Simulation summary

With PBEsol, we obtain for O₆Pb₂SnZr [P4mm, #99] a lowest zone-centre optic mode frequency (negative when imaginary) of -63.97 cm-1.
Calculations on Pt5InP [P4/mmm] with SCAN yield a density of states within about 0.2 eV of the Fermi energy of 0.201 states/eV per atom.
With rev-vdW-DF2, we obtain for ordered Sn₀.₇₅Ge₀.₂₅O [Cm, #8] (at 3 GPa) a volume of 16 Å^3/atom.
With CHGNet 0.3.0 (machine-learned potential), we obtain for HfTa₃ [Cmmm, #65] (-3% uniaxial strain along [001]) a ΔE vs. the undeformed cell of 4.214 meV atom⁻¹ and a uniaxial tensile stress (negative in compression) of -2.266 GPa.
With PBE, we obtain for LuO₄Ta [Pc, #7] (remark: doubtful: it includes the strain energy of another functional's geometry) a relative energy vs. the P2/c polymorph of 30.63 meV atom⁻¹.
Calculations on BaSrHf2O6 [I-42m] (+1% biaxial strain in the (110) plane) with PBEsol0 yield a computed smallest direct gap of 5.935 eV.
With PBEsol, we obtain for Na3Li3Cl4I2 [P2/m] (+3% biaxial strain in the (100) plane, other dimensions held) an electron effective mass m* of 0.40 mₑ.
With r²SCAN+D3(BJ), we obtain for Se [P3₁21, #152] (remark: doubtful: it relaxed to a cell whose proportions differ from the given one's by over 8%) a volume of 27 Å^3/atom. In experiments on it, the volume is 26.10 Å³/atom (diffraction).